Calculated properties

r2SCAN+rVV10 run on MoRu2Al [Fm-3m] finished: volume = 14.0 Å³ per atom
revPBE run on FeO2Pb [P4/mmm] finished: calculated band gap = 0.00 eV
PBE run on InGaN2 [R3m] finished: lattice constant a = 3.393 Å, lattice constant c = 33.49 Å, density = 6.342 g/cm³, mean distance to the nearest neighbour = 2.033 Å
LDA (VWN) run on CoBr2 [P-3m1] finished: largest spin moment on one atom = 2.423 μB; vs observed: ordered moment 2.86 μB (for Co, 4.2 K)
PBE run on germanium carbide [P6_3mc], on the lattice of SiC finished: lowest optical phonon at the zone centre (negative if imaginary) = 144.5 cm⁻¹, mean electronic relative permittivity = 7.297, long-wavelength refractive index (mean over directions) = 2.701, birefringence (extraordinary less ordinary index) = 0.048
BLYP run on Fe2Ga [Cmmm], on the lattice of Fe2Sn finished: magnetic moment = 0.00 μB per atom
vdW-DF-cx run on LiCrTe2 [P-3m1] finished: volume = 22.5 Å³ per atom
PBEsol run on HfO6Sr2Zr [I4/m], -3% biaxial strain in the (110) plane finished: volume = 13.0 Å³ per atom
PET-MAD-S 1.6+D3(BJ) (machine-learned potential) run on In3GaSe3S [P3m1], -3% biaxial strain in the (0001) plane (remark: without LO-TO splitting) finished: highest zone-center phonon = 308 cm⁻¹
PBEsol run on orthorhombic indium(II) sulfide finished: lowest optical phonon at the zone centre (negative if imaginary) = 40.97 cm⁻¹
LDA run on cobalt metal [Fm-3m], -1.5% uniaxial strain along [110] finished: volume = 10.1 Å³ per atom; vs observed: unstrained Co (Fm-3m): volume 11.13 Å³/atom (diffraction)
PBE run on ordered Sn0.75Si0.25O2 [R-3] (remark: without LO-TO splitting) finished: highest zone-center phonon = 686 cm⁻¹
optB88-vdW run on ordered WSe1.5Te0.5 [P3m1], -1% uniaxial strain along [11-20] finished: volume = 22.7 Å³ per atom
PBEsol run on SnSi2O6 [C2] finished: density = 3.532 g/cm³, mean distance to the nearest neighbour = 1.662 Å, lattice constant a = 9.196 Å, lattice constant b = 4.870 Å, lattice constant c = 5.687 Å, β of the conventional cell = 90.70 °
Stillinger-Weber (force field) run on ordered Cd0.5Zn0.5Se [R3m], +2% biaxial strain in the (0001) plane finished: lowest optical phonon at the zone centre (negative if imaginary) = 71.67 cm⁻¹
rev-vdW-DF2 run on ZnSn3O4 [P4mm] finished: volume = 17.7 Å³ per atom
PBE run on B2GaInN4 [P-42m] finished: volume = 9.4 Å³ per atom
PET-OMAD-S (machine-learned potential) run on cubic perovskite lead metastannate (remark: without LO-TO splitting) finished: highest zone-center phonon = 666 cm⁻¹
PBE+U run on CoCr4MnO8 [F-43m] finished: largest spin moment on one atom = 4.550 μB
GFN1-xTB (tight binding) run on Co3PtSi4 [R3] finished: volume = 12.6 Å³ per atom
PBE run on Cu2Al3 [P-3m1], +0.8% biaxial strain in the (0001) plane finished: density of states within about 0.2 eV of the Fermi level = 0.278 states/eV per atom, energy relative to the unstrained cell = 1.442 meV/atom, mean in-plane stress, positive in tension = 1.858 GPa
r2SCAN run on InBP2 [P-4m2] (remark: doubtful: the gap is so narrow that the bands may be crossed or inverted) finished: calculated band gap = 0.05 eV
PW91 run on InAl3O6 [Cm], -1% biaxial strain in the (001) plane (remark: doubtful: it includes the strain energy of another functional's geometry) finished: energy relative to the unstrained cell = 2.105 meV/atom
PBEsol run on IrRu5 [R32], -2% uniaxial strain along [11-20] finished: density of states within about 0.2 eV of the Fermi level = 0.811 states/eV per atom, energy relative to the unstrained cell = 9.365 meV/atom, uniaxial stress, positive in tension = -11.37 GPa
PBEsol run on FeMn2NbO6 [R3] (remark: not the ground state) finished: volume = 10.4 Å³ per atom
PBE+D3(BJ) run on In4Ga2Sb3As3 [Cm] finished: volume = 29.9 Å³ per atom
r2SCAN run on AsBiS6SnTl2 [P3] finished: volume = 27.2 Å³ per atom
GLLB-SC run on ordered Ge0.5Si2.5N4 [Pm] finished: electron effective mass = 0.43 electron masses
r2SCAN run on lutetium orthoniobate [P-4m2], at 12 GPa finished: lattice constant a = 3.501 Å, lattice constant c = 5.192 Å, density = 8.660 g/cm³, mean distance to the nearest neighbour = 2.062 Å, shortest distance from Nb to its first shell of neighbours = 2.001 Å, longest distance from Nb to its first shell of neighbours = 2.001 Å
r2SCAN run on Ge2NiPt2 [Amm2], at 7.5 GPa finished: density of states within about 0.2 eV of the Fermi level = 0.373 states/eV per atom
SevenNet-l3i5+D3(BJ) (machine-learned potential) run on half-Heusler ScPdSb [F-43m], +0.75% biaxial strain in the (110) plane finished: lowest optical phonon at the zone centre (negative if imaginary) = 168.6 cm⁻¹
PBE run on Hf2V [P-3m1], +1% biaxial strain in the (0001) plane finished: volume = 19.9 Å³ per atom